Crystal; Space group; Functional; Formation energy [eV per atom]; experimental value
TiNiAl2; P4/mmm; r²SCAN; -0.50; -
TeBiBr; P3m1, no. 156; r²SCAN+D3(BJ); -0.64; formation enthalpy = -127.2 kJ/mol, or -0.4394 eV/atom (298 K, from decomposition vapour pressure data)